Calculated properties

Formula, Space group, System, experimental value, Theory, Remark, Result
Cs2NiF5, "P4/mmm, tetragonal", "-3.6% [001] uniaxial strain, lateral dimensions fixed", -, r²SCAN+rVV10, -, largest on-site spin moment 0.821 Bohr magnetons; strain energy Es 7.704 meV atom⁻¹; σ_uniaxial (tensile > 0) -3.600 GPa
BaMnWO6, "P312, trigonal", -1% [11-20] uniaxial strain, -, DFT-r2SCAN, -, largest on-site spin moment 2.644 Bohr magnetons; strain energy Es 0.649 meV atom⁻¹; σ_uniaxial (tensile > 0) -1.424 GPa
YCoF6, "R-3, rhombohedral", -, -, DFT-r2SCAN, -, largest on-site spin moment 3.226 Bohr magnetons
MnPtO3, R-3, -, -, vdW-DF2, -, largest on-site spin moment 4.337 Bohr magnetons
La2InFeO6, "R-3, rhombohedral", -, -, PBEsol+SOC, not the ground state, largest on-site spin moment 3.954 Bohr magnetons; largest orbital moment magnitude on any atom 0.018 Bohr magnetons
RbCrSe2, "R3m, rhombohedral", -, -, DFT-r2SCAN, -, largest on-site spin moment 3.132 Bohr magnetons
CaMnF6, "R-3, rhombohedral", -, -, WC, -, largest on-site spin moment 2.651 Bohr magnetons
MgVI4, "R-3m, rhombohedral", "+3.6% [11-20] uniaxial strain, lateral dimensions fixed", -, r²SCAN+D3(BJ), -, largest on-site spin moment 2.831 Bohr magnetons; strain energy Es 7.028 meV atom⁻¹; σ_uniaxial (tensile > 0) 1.808 GPa
K2MnCl4Br2, "I4/mmm, tetragonal", -, -, DFT-PBEsol, -, largest on-site spin moment 2.820 Bohr magnetons
Cr2Ge2STe3, "R3m, rhombohedral", -, -, DFT-HSE06, -, largest on-site spin moment 4.060 Bohr magnetons
orthorhombic CuGeO3, "Pmma, orthorhombic", -, -, MGGAC, not the ground state, largest on-site spin moment 0.735 Bohr magnetons
Ca2VO3, Immm, -, -, BLYP, -, largest on-site spin moment 2.398 Bohr magnetons
Ba2OsBiO6, "R-3, rhombohedral", pressurized to 6 GPa, -, mBEEF, not the ground state, largest on-site spin moment 2.088 Bohr magnetons
VGaF3, Pm-3m, -, -, AM05, -, largest on-site spin moment 2.087 Bohr magnetons
BaNiZnF6, "P312, trigonal", -, -, rMS-RPBEl, -, largest on-site spin moment 1.753 Bohr magnetons
CaCoOS, Cmc21, +3% shear strain between [010] and [100], "unstrained CaCoOS (P63mc): ordered moment 2.72 μB (for Co, 8 K, neutron powder diffraction)", HISS, -, largest on-site spin moment 2.488 Bohr magnetons; strain energy Es 1.936 meV atom⁻¹; shear stress component 1.204 GPa